First-principles data

hexagonal P$_4$O$_{10}$ (space group R3c, rhombohedral) was studied in BLYP, where its computed min. direct gap equals 5.64 eV. α-MnMoO4 (space group C2/m) was studied in PBE+D3 (remark: D3 may have made this false; in its own antiferromagnetic order), where its total magnetic moment per atom equals 0.00 μB per atom. spherocobaltite (CoCO$_3$) was studied in r2SCAN+D4, where its elastic constant C$_{33}$ equals 166 GPa, its elastic constant C$_{44}$ equals 56.1 GPa and its elastic constant C$_{66}$ equals 74.8 GPa. orthorhombic Cs$_2$SO$_4$ was studied in r2SCAN0 (remark: the highest of several in any direction), where its LO(Γ) frequency equals 1207 1/cm. Within OFR2, HgCr$_2$Se$_4$ (space group Fd$\bar{3}$m, cubic) is found to have an a-axis length of 10.714 Å. In experiments on it, a = 10.743 Å (spinel). Within DFT (PBEsol), Gd$_3$Ga$_5$O$_{12}$ garnet (remark: in its own antiferromagnetic order) is found to have a total magnetic moment per atom of 0.00 μB per atom. Within revPBE, Pd$_2$MnSn (space group Fm$\bar{3}$m, cubic) is found to have a formation energy per atom of -0.41 eV atom⁻¹. Within DFT (r2SCAN), perovskite KCoF$_3$ (space group Pm$\bar{3}$m, cubic) (remark: in its own antiferromagnetic order) is found to have a total magnetic moment per atom of 0.00 μB per atom. Nowotny–Juza LiZnP was studied in DFT (PBEsol), where its volume equals 15.2 Å^3/atom. Experiment gives it a volume of 16.08 Å³/atom (diffraction). Within revTPSS, Cu2O(SO4) (space group C2/m) is found to have a computed min. direct gap of 0.60 eV. alpha-Gd was studied in RPBE, where its a-axis length equals 3.707 Å and its lattice parameter c equals 5.946 Å. Experiment gives Gd (P63/mmc) a = 3.634, c = 5.784 Å (hcp, 293 K, X-ray diffraction). Within r2SCANh, C14 ScFe$_2$ (space group P6$_3$/mmc, hexagonal) is found to have a formation energy per atom of -0.09 eV atom⁻¹. Within DFT-LDA, tetragonal KHF$_2$ is found to have a computed min. direct gap of 7.32 eV. rock-salt KBr (space group Fm-3m) was studied in r2SCAN+D3, where its highest vibrational frequency at Γ including longitudinal-transverse optical splitting equals 168 1/cm and its LO(Γ) frequency equals 168 1/cm. In experiments on it, the zone-centre LO phonon is 163 cm⁻¹ (rock-salt, single crystal, from assignment of second-order Raman spectra). Within r2SCAN with spin-orbit coupling, scheelite-type BaMoO$_4$ (r2SCAN-optimized structure) is found to have a computed VBM–CBM gap of 4.50 eV. As measured, it has an optical gap of 4.5 eV (scheelite, powder, ball-milled 5 h at 500 rpm, crystallite size 24 nm, UV-Vis absorption). cubic HgTe (space group F$\bar{4}$3m, cubic) was studied in PBE+D3, where its bulk elastic modulus equals 40 GPa. Experiment gives HgTe (F-43m) a bulk modulus of 45.5 GPa. hexagonal LuMnO$_3$ (space group P6$_3$cm, hexagonal) was studied in revPBE+D3, where its m$_{spin}$(Mn) equals 3.06 μ_B. As measured, it has an ordered moment of 3.7 μB (hexagonal YMnO3 type, for Mn, neutron diffraction). delta-Er2S3 (space group P21/m) was studied in hybrid DFT (HSE06), where its volume equals 23.1 Å^3/atom. Measurements on Er2S3 (P21/m) find a volume of 22.95 Å³/atom (diffraction). SbSBr (space group Pnma) (on the r2SCAN+rVV10 structure) was studied in G0W0 from r2SCAN, where its computed VBM–CBM gap equals 2.65 eV. In experiments on it, the band gap is 2.2 eV (single crystal, photoconductivity spectrum). Ba2GaSe4 (space group P21/c) was studied in PBE+D3, where its volume equals 30.0 Å^3/atom. Within r2SCANh, Na$_2$In$_2$GeS$_6$ (space group Cc, monoclinic) (geometry: r2SCAN-rVV10) is found to have a computed VBM–CBM gap of 3.38 eV. Measurements on it find a band gap of 3.17 eV (powder, 298 K, UV-vis diffuse reflectance). Within vdW-DF2, V2AlC MAX phase (space group P63/mmc) (remark: the same as without the splitting, since it is a metal in vdW-DF2) is found to have a highest vibrational frequency at Γ including longitudinal-transverse optical splitting of 635 1/cm. fcc Pb was studied in DFT (r2SCAN), where its compressional wave velocity v$_p$ equals 2.31 km s⁻¹, its transverse sound velocity equals 0.988 km s⁻¹ and its Θ$_D$ equals 104 K. When it is measured, the longitudinal speed of sound is 2160 m/s (298 K, annealed), the transverse speed of sound is 700 m/s, or 0.7 km/s (rolled) and the Debye temperature is 88 K (approximate value). Within hybrid DFT (HSE06), NdAlGe (space group I4$_1$md, tetragonal) is found to have a formation energy per atom of -0.80 eV atom⁻¹. BaPd(IO$_3$)$_4$ (space group P1, triclinic) (r2SCAN-optimized structure) was studied in HISS, where its computed VBM–CBM gap equals 4.87 eV. Experimentally, it has a band gap of 1.97 eV (UV-vis diffuse reflectance). rutile CoF$_2$ was studied in vdW-DF-cx, where its volume equals 11.5 Å^3/atom. As measured, CoF2 (P42/mnm) has a volume of 11.68 Å³/atom (diffraction). Ba$_2$BiFeS$_5$ (space group Pnma, orthorhombic) was studied in DFT (PBE) (remark: in its own antiferromagnetic order), where its total magnetic moment per atom equals 0.00 μB per atom. Ba$_4$Ru$_3$O$_{10}$ (space group Cmce, orthorhombic) was studied in B3LYP, where its computed VBM–CBM gap equals 1.89 eV. gamma-Si3N4 (space group Fd-3m) was studied in B3LYP, where its a-axis length equals 7.758 Å. In the lab, it shows a = 7.738 Å (γ, spinel). CsCl-type NiAl was studied in r2SCAN+rVV10, where its volume equals 11.7 Å^3/atom. In the lab, it shows a volume of 11.96 Å³/atom (diffraction). Within HSEsol, Zr$_2$Co (space group I4/mcm, tetragonal) is found to have a m$_{spin}$(Zr) of 0.00 μ_B and a m$_{spin}$(Co) of 1.54 μ_B. Within AM05, gamma′-Ni$_3$Al is found to have an a-axis length of 3.518 Å. Experiment gives it a = 3.57 Å (L1_2 (γ'), 298 K, stoichiometric).